DFT results

double perovskite Ba2MoO6Zn was studied in HSE06, where its average volume per atom equals 13 A^3/atom. orthorhombic Ge2O8SiSn in Cmmm (+1.6% uniaxial strain along [010]) was studied in rigid-ion Morse (force field), where its average volume per atom equals 10 A^3/atom. Within HSE06+D3, triclinic C6H10Cl4N4Pt in P-1 (at 1 GPa) is found to have an average volume per atom of 12 A^3/atom. Measurements on C6H10Cl4N4Pt (P-1) at ambient pressure find a volume of 12.15 Å³/atom (293 K, diffraction). VMn8 in I4/mmm was studied in PET-OMat-S (machine-learned potential), where its average volume per atom equals 11 A^3/atom.